Calculated properties

Formula & Symmetry & Method & Remark & Volume [Å³ per atom] & expt. \\
\hline
TiTaAlN & P$\bar{6}$m2, hexagonal & MS-B86bl & - & 13.5 & - \\
InCu$_{4}$Sn & F$\bar{4}$3m, cubic & r2SCAN meta-GGA & - & 15.0 & - \\
MgY$_{2}$GeO$_{6}$ & R$\bar{3}$, rhombohedral & DFT (PBEsol) & - & 10.9 & - \\
Rh2O3(II)-type In$_{2}$O$_{3}$ & - & PET-OMAD-S (machine-learned potential) & - & 12.4 & In2O3 (R-3c): volume = 12.61 Å³/atom (diffraction) \\
GeSSe & Cc, monoclinic & DFT (PBEsol) & - & 25.3 & - \\
BiSbSe$_{2}$Te & Cm, monoclinic & r²SCAN+D4+SOC & - & 30.1 & - \\
NbTaW & Imma, orthorhombic & MACE-MPA-0 (machine-learned potential) & - & 18.1 & - \\
IrPtAl$_{2}$ & Pmmm, orthorhombic & optB88-vdW & - & 14.5 & - \\
beta-NaFeO2-type ZnGeN$_{2}$ & - & r2SCAN meta-GGA & - & 11.3 & volume = 11.40 Å³/atom (diffraction) \\
RaSrF2 & R-3m & PET-MAD-S 1.6 (machine-learned potential) & - & 30.9 & - \\
Sn$_{2}$PtS$_{3}$Se$_{3}$ & P3m1, trigonal & DFT-LDA & doubtful: it relaxed to a cell whose proportions differ from the given one's by over 8% & 21.4 & - \\
MgCaO2 & Pmmn & DFT (PBEsol) & - & 11.5 & - \\